formula & space group & case & functional & remark & result & measured \\
\hline
Ti₂CoAl₂ & #160 & - & DFT-LDA & - & calculated band gap 0.00 eV & - \\
Al₅Ga₃N₄As₄ & #8 & - & PET-MAD-S 1.6 (machine-learned potential) & without LO-TO splitting & highest zone-center phonon frequency 613 cm⁻¹ & - \\
MgRh₅P & #123 & lattice parameters set to MgPt₅P values & WC & - & density of states within about 0.2 eV of the Fermi level 1.169 states/eV per atom & - \\
LiNi₅ & #189 & - & MS-PBEl & - & density of states within about 0.2 eV of the Fermi level 1.218 states/eV per atom; spin polarisation near the Fermi level -73.97 %; largest spin moment on one atom 0.670 μB & - \\
potassium uranate (K₂UO₄) & #139 & - & r2SCAN meta-GGA & - & lowest optical phonon at the zone centre (negative if imaginary) 100.0 cm⁻¹; mean electronic relative permittivity 3.562; long-wavelength refractive index (mean over directions) 1.887; birefringence (extraordinary less ordinary index) -0.246 & - \\
Sc₆MnAs₂ & #189 & - & PET-OMat-S (machine-learned potential) & - & volume 20.1 Å³ per atom & - \\
Zn₃STe₂ & #156 & under uniaxial strain of +1% in the [11̄00] direction, other dimensions fixed & AK13 & - & hole mass (harmonic mean over directions) 0.435 m_e & - \\
wurtzite MgTe & P63mc & - & DFT (PBEsol) & - & lowest optical phonon at the zone centre (negative if imaginary) 36.30 cm⁻¹ & - \\
Ti₂Ni₃ & #63 & - & r2SCAN meta-GGA & - & lattice constant a 13.27 Å; lattice constant b 4.426 Å; lattice constant c 4.304 Å; density 7.145 g/cm³; mean distance to the nearest neighbour 2.448 Å & - \\
Li₆TaBiO₈ & #42 & under uniaxial strain of -3% in the [010] direction, other dimensions fixed & M06-HF & - & calculated smallest direct gap 10.39 eV & - \\
LaSe₅ & #63 & - & r2SCAN+D3(BJ) & - & density 5.112 g/cm³; mean distance to the nearest neighbour 2.657 Å; lattice constant a 4.061 Å; lattice constant b 15.73 Å; lattice constant c 10.86 Å; mean distance from the La site to its 8 nearest neighbours 3.045 Å & - \\
InAl7N2P6 & Pmm2 & - & PET-OMAD-S (machine-learned potential) & - & formation energy -0.50 eV per atom & - \\
Fe₂TlSe₃ & #63 & lattice parameters set to Fe₂TlS₃ values & DFT (PBEsol) & - & mean distance to the nearest neighbour 2.377 Å; mean distance from the Se site to its first shell of neighbours 2.228 Å & - \\
MgScHf & #107 & - & MACE-MPA-0 (machine-learned potential) & - & formation energy -0.02 eV per atom & - \\
Co₄Ag₃Al & #8 & - & r2SCAN meta-GGA & - & net magnetic moment 0.84 μB per atom & - \\
bismuth monotelluride (BiTe) & #225 & - & r2SCAN+D3(BJ) & - & volume 33.1 Å³ per atom & volume = 33.85 Å³/atom (diffraction) \\
K2MgCoH6 & P-3m1 & at 10 GPa & r2SCAN+rVV10 & - & calculated band gap 0.00 eV & - \\
CsCl-type cobalt monosilicide & - & - & PBEsol+SOC & - & net magnetic moment 0.24 μB per atom & - \\
In₂B₄N₃As₃ & #38 & - & DFT-LDA & doubtful: the gap is so narrow that the bands may be crossed or inverted & calculated band gap 0.09 eV & - \\
cadmium tin arsenide (CdSnAs₂) & #25 & - & r2SCAN meta-GGA & - & density 5.575 g/cm³; mean distance to the nearest neighbour 2.639 Å & CdSnAs2 (chalcopyrite, I-42d): density = 5.72 g/cm³ \\
CrRhGa & P3m1 & - & r2SCAN+SOC & - & net magnetic moment 1.12 μB per atom & - \\
Pt₈Al & #139 & -3% uniaxial deformation along [001] & GFN1-xTB (tight binding) & - & volume 16.4 Å³ per atom & - \\
Zr₂Cu₂GeSiSb₂ & #115 & - & PET-OMat-S (machine-learned potential) & - & elastic constant C44 40.11 GPa; Poisson's ratio (Hill average) 0.326; longitudinal speed of sound in a polycrystal 4.643 km/s; transverse speed of sound in a polycrystal 2.359 km/s; elastic Debye temperature 297.0 K & - \\
PbMgZn₂Te₄ & #156 & - & DFT-LDA & - & hole mass (harmonic mean over directions) 0.495 m_e & - \\